Simulation summary

r2SCAN+rVV10 gives the reaction SiHCl3 → SiCl3* + H* on dried non-crystalline SiO₂ featuring exposed, strained Si sites and free OH groups at an areal density of 1.4 nm⁻² (surface cell area 1.45 nm²) (remark: one patch of a glass that a learned potential made; the slab has a lower form) a QTAIM charge of the reacting O atom at the transition state of -1.66 e and a QTAIM charge of the reacting H atom at the transition state of -0.73 e.

DFT-r2SCAN gives an O atom (neighbours Zn at 1.87 Å (which has 4 O), Zn at 2.01 Å (4 O), Zn at 2.07 Å (6 O), In at 2.14 Å (6 O); 2.59 Å from the defect) at interstitial H (charge 0; as H on metal; nearest metals Zn at 1.9 Å, In at 2.7 Å, Ga at 2.9 Å, Ga at 3.2 Å and In at 3.2 Å) in amorphous InGaZnO4 (remark: a learned potential made the glass; the structure isn't a minimum in HSE06; this form is never the stable one in HSE06) a local s spin magnetization inside the PAW sphere of 0.002 electrons and a p-electron spin moment of the atom within its PAW sphere of 0.044 electrons.

DFT-r2SCAN predicts that HfO₂ in the tetragonal P42/nmc structure with B replacing 6.25% of the cations, charge-balanced by vacancies on 1.56% of the O sites (σ = 0, single SQS configuration, Hf₃₀B₂O₆₃) (remark: the same calculation in r2SCAN+rVV10 missed its lab check; the tetragonal cell is distorted, and is tetragonal only on average) has an energy difference from the polar Pca2_1 phase, E − E(Pca2_1) of 17.8 meV per formula unit.

LAK + Landauer transport gives the Σ83 (735)[11-2] symmetric tilt grain boundary in CsCl-type IrAl (remark: the same calculation in r2SCAN missed its lab check on pure metals' clean boundaries; may not be converged) an area-normalized resistance of 11.3 fΩ m², an average electron reflection coefficient of 76.2 % and a Landauer G/A of 0.06723 ×10¹⁵ S/m².

r2SCAN + Landauer transport gives carbon interstitial in an asymmetric Σ27 CSL boundary of fcc rhodium, misorientation angle 35.4°, boundary planes (1 -4 1)/(-11 -4 5) (site ranked 16 of 129 by stability with a machine-learned interatomic potential (1 = most stable), 1.09 solute atoms/nm²) (remark: this method missed its lab check on pure metals' clean boundaries) a solute-induced increase in specific grain boundary resistance of 0.023 fΩ m², an area-normalized resistance of 0.469 fΩ m², a mean reflection coefficient for electrons arriving from the (1 -4 1) grain of 52.6 %, a mean reflection coefficient for electrons arriving from the (-11 -4 5) grain of 52.3 % and a Landauer G/A of 1.119 ×10¹⁵ S/m².

r2SCAN+rVV10 predicts that the reaction ethanedithiol → C2H5S2* + H* (by S-H scission; ethanedithiol = 1,2-ethanedithiol) on clean W(110) surface (surface cell area 1.13 nm²) (remark: not checked against measurements) has a final-state energy with products adsorbed, relative to reactants at infinite separation of -4.74 eV.

r2SCAN+rVV10 gives Hf₀.₅Zr₀.₅O₂ in the tetragonal P42/nmc structure with Ca replacing 6.25% of the cations, charge-balanced by vacancies on 3.12% of the O sites (0% biaxial strain relative to the polar phase's (001) plane, lowest-energy orientation for this phase, one Hf₁₅Zr₁₅Ca₂O₆₂ SQS cell) (remark: not checked against measurements; the tetragonal cell is distorted, and is tetragonal only on average) a shortest axis of the pseudocubic unit cell of 5.045 Å, an intermediate-length cell edge in the pseudocubic setting of 5.090 Å and a pseudocubic long-axis length of 5.257 Å.

RPBE predicts that the NiSi₂(111)/3C-SiC(111) coincidence interface (Si/Si termination) containing interstitial N (1.13 nm² of interface per solute atom, surface cell ratio 9:13, relative rotation 13.9°, residual SiC strain 2.9% / 2.9%) (remark: not checked against measurements; an idealized interface, with no sites tried inside the SiC) has a segregation energy of the most favorable segregation site, with respect to an interstitial site in bulk NiSi₂ (negative for binding) of -1.82 eV.

r2SCAN+rVV10 gives the reaction Si-O + H2O → Si-OH + H-O of one molecule with one Si-O bond in ZrSiO₄ (amorphous) (at one 1.67 Å bond picked for a low transition state, with the attacked Si bonded to 4 O, and the leaving O to 1 Si and 2 Zr at angles of 98° and 105° to the bond, at the transition state) (remark: a learned potential made the glass) a Bader effective charge of the Si being attacked of 3.22 e, a leaving O Bader charge of -1.26 e, a net atomic charge of the molecule's O from Bader analysis of -1.44 e and a QTAIM charge of the transferred H atom of 0.70 e.

DFT-HSE06 predicts that a vacancy of N in wurtzite GaN in P63mc (in its lowest form at each charge) (remark: not checked against measurements) has a relaxation volume in charge state 0 of -1.5 Å^3, a biaxial strain coefficient of the formation energy, (001) plane, tensile strain positive, charge state q = 0 of 49 meV/%, a dE_f/dε for uniaxial stress ∥ [100] (ε > 0 in tension, q = 0, min. over orientations) of -7 meV/% and a maximum ∂E_form/∂ε over orientations, uniaxial tension along [100] with lateral relaxation, charge state 0 of 63 meV/%.

scalar-relativistic LDA predicts that an isolated pair of neutral Ar and Y atoms (lowest electronic state found, relative to the separate atoms) (remark: not checked against measurements) has a V(r = 3.25 Å) of -0.043 eV and a V(r = 3.5 Å) of -0.055 eV.

r2SCAN+rVV10 predicts that the reaction Si-O + HF → Si-F + H-O of one molecule with one Si-O bond in borosilicate glass with an atomic ratio B:Si = 4:15 (modeled as Si₃₀B₈O₇₂) (at one 1.63 Å bond picked for a low product, with the attacked Si bonded to 4 O, and the leaving O to 1 B and 1 Si at an angle of 137° to the bond, with the molecule beside it, before it reacts) (remark: the glass is a bond-switching model) has an internuclear distance r between the attacked silicon and the leaving oxygen of 1.66 Å, a distance between the attacked Si and the F of the molecule of 3.22 Å, a distance of the transferred hydrogen atom from the molecule's fluorine atom of 0.96 Å and a distance between the leaving O and the transferred H of 1.62 Å.

B2GP-PLYP-D3(BJ)//ωB97X-D3(BJ) predicts that the gas-phase dissociative ionization e⁻ + Ru(allyl)(CO)2 → Ru(allyl)(CO)⁺ + CO + 2 e⁻ (remark: not checked against measurements) has a thermodynamic threshold (T = 0 K) of 9.12 eV.

r2SCAN+rVV10 predicts that the etch step *HfF2 + HCl(g) → *HfF2-Cl + H (on 1 O) (HCl splitting its H-Cl bond) on fluorinated monoclinic HfO2(001), with 7.6 bridging F per nm² (1.06 nm² supercell) (remark: the surface is metastable, as it has a lower form) has a Hf-Cl distance of the newly formed bond in the product of 2.43 Å.

optB88-vdW//rev-vdW-DF2 predicts that the Al-terminated RuAl(100) surface with adsorbed Al(CH₃CH(CH₂)CH₃)Cl (remark: the same calculation in rev-vdW-DF2 missed its lab check) has a formation energy relative to Al(s), CH₄(g), HCl(g) and H₂(g) of 0.19 eV.

ωB97M-V//ωB97X-D3(BJ) gives the gas-phase dissociative ionization e⁻ + ReH2 → ReH + H⁺ + 2 e⁻ (remark: not checked against measurements; a ground state's spin is unsure) a thermodynamic threshold (T = 0 K) of 15.94 eV.

DFT-r2SCAN gives a free-standing 4.04 nm thick (100) film of cubic Ir in Fm-3m (21 monolayers) (remark: this method missed its lab check on elements' work functions) a workfunction ϕ of 5.65 eV.

DFT-r2SCAN gives hexagonal Ta₃AlC₂ in P6₃/mmc an a of 3.0876 Å and a cell length c of 19.1877 Å. Experiment gives it a = 3.09, c = 19.135 Å (293 K, diffraction).

scalar-relativistic Hartree-Fock predicts that a pair of neutral F and Sr atoms in vacuum (lowest state found, E(AB) − E(A) − E(B)) (remark: not checked against measurements) has a V(r = 1.6 Å) of -0.303 eV and a V(r = 1.8 Å) of -3.137 eV.

rev-vdW-DF2 predicts that gaseous ZnC18H36N2S4, the monomer of Zn2(C9H18NS2)4 (C9H18NS2 has SMILES CCCCN(CCCC)C(=S)[S-]) (from the crystal with space group P21/c, 4 formula units per primitive cell, an ordered model of a disordered crystal) has a dipole moment μ of 0.00 D.

RPBE//rev-vdW-DF2 predicts that the reaction Ru(MeCp)* → Ru(cyclo[C(CH2)CHCHCHCH])* + H* on Ru(0001) (remark: this method puts whole depositions too far uphill) has an energy change of the surface reaction, each species adsorbed on its own of 0.47 eV.

harmonic transition-state theory on RPBE//rev-vdW-DF2 gives the reaction H2* → 2 H* on Mo(321) precovered with 7.2 C per nm² (1.11 nm² cell) (remark: the surface itself rearranges) a 200 °C forward rate constant, log10(k/s⁻¹) of 12.8, a 300 °C forward rate constant, log10(k/s⁻¹) of 12.8, a 400 °C forward rate constant, log10(k/s⁻¹) of 12.8, a log10 of the reverse rate constant in s⁻¹ at 300 °C, per site at unit coverages of 6.6 and a log10 of the reactive sticking coefficient at 300 °C, neglecting site blocking by the layer of -0.4.

B3LYP-D4/C-PCM gives the intermediate in the aqueous cleavage of the Si-Si bond of SiH-Si across the dimer of a nine-atom cage cut from Si(100) and capped with H (a cluster model of silicon) by water (3 further explicit waters, in pure water, direct path with no adduct; at this point: with the bond broken and a new group on the center) an interatomic distance r(Si-Si) for the bond to the departing group of 4.004 Å, a new Si–O bond length of 1.688 Å and an entering group–reaction centre–leaving group bond angle of 50 degrees.

r2SCAN+rVV10 on rescaled PBEsol geometries gives the close-packed steps (A and B in turn) on the (0001) surface of hexagonal Co in P6₃/mmc (stepped (01-14) face without reconstruction, monolayer steps, 4.2 Å terrace width, two alternating step edges averaged) (remark: this method missed its lab check) a ledge formation energy per edge repeat unit of 457 meV and a step energy per unit length of 185.3 meV/Å.

DFT-r2SCAN gives an O dangling bond (backed by one Si) with added H near the interface of SiO2 on Si(111) (distance from interface 1 into the amorphous SiO₂: 4.2 Å) (remark: one site in one model; shallow levels aren't counted; a lower structure may be missing) a Fermi-level-independent charge state within the band gap of Si of 0.00 e.

DFT-r2SCAN predicts that a Zn atom (bonded to 4 O; to 5 O without the defect; 2.53 Å from the defect) at an O vacancy (charge 0; the missing O was bonded to 2 Ga and 2 Zn; nearest metals Ga at 1.4 Å, Ga at 1.6 Å, Zn at 2.1 Å, Zn at 2.5 Å and Zn at 3.3 Å) in amorphous In-Ga-Zn oxide (In:Ga:Zn = 1:3:6) (remark: such values missed their lab check; a learned potential made the glass) has a ⁶⁷Zn quadrupole coupling constant (C_Q) of 38.9 MHz and an asymmetry parameter of the nuclear quadrupole interaction of 0.68.

harmonic transition-state theory on RPBE//rev-vdW-DF2 predicts that CH₃CH(CH)CH₃* → CH₃CH(C)CH₃* + H* on Al/Ni-terminated NiAl(110) has a 200 °C forward rate constant, log10(k/s⁻¹) of 9.8, a 300 °C forward rate constant, log10(k/s⁻¹) of 10.4, a 400 °C forward rate constant, log10(k/s⁻¹) of 10.9 and a log10 of the reverse rate constant in s⁻¹ at 300 °C, per site at unit coverages of 7.6.

HSE06 (partly with r2SCAN force constants) + T-matrix and Boltzmann transport gives F_{O} in α-Ga₂O₃ (defect charge +1, conc. 1E20 cm-3, w/o free-carrier scattering, directional avg.) (remark: the same calculation in r2SCAN missed its lab check on dopants that give free carriers; the defect's scattering is probably a little low) a 200 K lattice thermal conductivity of 23.7 W/(m·K), a 400 K lattice thermal conductivity of 10.3 W/(m·K) and a 600 K lattice thermal conductivity of 6.80 W/(m·K).

r2SCAN + T-matrix and Boltzmann transport gives Sb_{In} in InP (neutral charge state) (remark: this method missed its lab check) a defect density required to reduce the lattice thermal conductivity by 10% at 300 K of 3.8e+17 cm^-3 and a defect density required to reduce the lattice thermal conductivity by 50% at 300 K of 1.3e+19 cm^-3.

rev-vdW-DF2//r2SCAN+rVV10 predicts that the reaction MoCp2H2 → MoH2(C5H5)* + C5H5* (MoCp2H2 = bis(cyclopentadienyl)dihydridomolybdenum) at a full inhibitor layer of bis(dimethylamino)dimethylsilane (bound by SiMe2(NMe2)2 → SiC4H12N* + C2H6N*; 1.1 per nm²) on bare TiN(100) (1.78 nm² cell) (remark: not checked against measurements) has a transition-state energy relative to the separated reactants of 1.98 eV, a shift of the transition-state energy by the inhibitor, inhibited less uninhibited surface, each at its best site of 3.66 eV and a final-state energy with products adsorbed, relative to reactants at infinite separation of 0.22 eV.

optB86b-vdW gives bilayer α-In₂Se₃ with oppositely polarized layers (tetrahedral sides inward) sliding from AcBbA BcCaB into AcBbA CaAbC registry (biaxial strain ε = -4%, site order: bottom to top, uppercase = anion) (remark: not checked against measurements; a layer's own planes slip at some shifts, so it may keep its form only by symmetry; sensitive to the choice of valence shells) a line energy of a shear domain wall in the Frenkel-Kontorova model of 0.596 eV/nm, a formation energy of a tensile domain wall within the FK model of 1.139 eV/nm and a domain wall (DW) width (tensile type, Frenkel-Kontorova estimate) of 7.38 nm.

ωB97M-V//ωB97X-D3(BJ) gives the gas-phase DI process e⁻ + Ir(NH₂)₂ → 2e⁻ + Ir(NH₂)⁺ + NH₂ (remark: not checked against measurements) a thermodynamic threshold (T = 0 K) of 11.64 eV.